At the r2SCAN+rVV10 level, an atomically thin sheet of La₂GeI₂ (P3̄m1) (layer number N = 1) shows an EA of 4.45 eV.

At the GGA-PBEsol level, the (112̄0) surface plane of Sr₂CN₂F₂ (P3̄m1) (4.0 Å slab) shows an EA of 1.42 eV.

At the PBEsol+D3 level, a sheet of As2Se3 (C2/m) (2 layers) shows an EA of 4.51 eV.

At the optB88-vdW level, the (010) surface plane of AgBaSbSe₃ (P2₁/m) (6.3 Å slab) shows an EA of 3.67 eV.

At the r²SCAN level, the (112̄0) surface plane of AuBa₂P (R3̄m) (9.3 Å slab) shows an EA of 2.43 eV.

According to TASK, the (001) surface plane of ordered In₀.₅Al₀.₅Se (C2/c) (17.2 Å slab) has an EA of 3.35 eV.

At the rev-vdW-DF2 level, an atomically thin sheet of SnGeSb₄Te₈ (C2/m) (layer number N = 1) shows an EA of 4.38 eV.

At the r2SCAN+rVV10 level, an atomically thin sheet of MoFeO₄Cl (P4/nmm) (layer number N = 1) (remark: not the ground state) shows an EA of 6.59 eV.

According to r²SCAN, the (11-20) surface of BaNiO3 (P63mc) (8.4 Å film) has an EA of 4.17 eV.

According to GGA-PBEsol, the (100) surface plane of SnRbCl₃ (P2₁/m) (10.9 Å slab) has an EA of 2.82 eV.

According to r2SCAN+D4, an atomically thin sheet of Sb₂Te₃ (P3̄m1) (3 ML) has an EA of 4.23 eV.

At the r²SCAN level, the (112̄0) surface plane of Al₂NP (R3m) (6.9 Å slab) shows an EA of 3.65 eV.

According to LDA, a neutral selenium monovacancy (next to 1 Al) in a sheet of AlInSe₃ (supercell of 45 atoms) (remark: doubtful) has an EA of 4.91 eV.

At the vdW-DF-cx level, the (112̄0) surface plane of SnAlBaH (P3m1) (11.4 Å slab) shows an EA of 3.44 eV.

At the r²SCAN level, the (11-20) surface of Li2S (P63/mmc) (5.8 Å film) shows an EA of 1.68 eV.

At the sX-LDA level, an atomically thin sheet of PtSn₂S₆ (R3̄) (layer number N = 1) shows an EA of 4.76 eV.

At the r2SCAN+rVV10 level, the (010) surface plane of Cd₂MgO₃ (Cc) (10.4 Å slab) shows an EA of 4.42 eV.

At the revTPSS level, a sheet of Hf3Zr2S2Se8 shows an EA of 5.08 eV.

According to MS-PBEl, the (100) surface plane of Na₂RbSbO₄ (I4̄2m) (14.9 Å slab) has an EA of 3.22 eV.

According to HSE, the (010) surface plane of AlIn₂BSb₄ (Cm) (6.4 Å slab) (remark: doubtful) has an EA of 4.76 eV.

According to HSE, an atomically thin sheet of InSe₂ has an EA of 4.76 eV.

At the HSE level, the (112̄0) surface plane of Ge₃SeTe₂ (P3m1) (8.2 Å slab) shows an EA of 3.94 eV.

At the SCAN level, the (0001) surface plane of hexagonal YH₃O₃ (8.7 Å slab) shows an EA of 1.18 eV.

At the optPBE-vdW level, the (110) surface of BiTeS (C2/m) (4.1 Å film) shows an EA of 4.19 eV.

According to GGA-PBEsol, the (001) surface plane of IrSbTe (P2₁3) (12.8 Å slab) has an EA of 4.52 eV.

At the HLE16 level, the (010) surface plane of Hg₂MgTe₃ (Imm2) (13.8 Å slab) shows an EA of 5.36 eV.

According to r²SCAN, the (100) surface of K5H4F (Immm) (5.9 Å film) has an EA of 0.45 eV.

According to TM, an atomically thin sheet of GaIn₃Se₃S (Pm) (layer number N = 1) (remark: doubtful) has an EA of 4.09 eV.

At the HSE level, the (100) surface plane of ordered CdS₀.₄Se₀.₆ (I4̄m2) (8.5 Å slab) shows an EA of 4.02 eV.

At the r²SCAN level, a (001) film of CsLiPbSe2 (about 10 Å thick (on the ordered crystal's own axes), with Tl for the outermost Cs) shows an EA of 3.40 eV.

According to mTASK, the (010) surface plane of Pb₅S₂SeTe₂ (Imm2) (6.2 Å slab) has an EA of 1.89 eV.

Experimentally, InSe (layered, R3m) has an electron affinity of 4.45 eV (few layers). At the r2SCAN+D3(BJ) level, an atomically thin sheet of epsilon-InSe (layer number N = 1) shows an EA of 4.21 eV.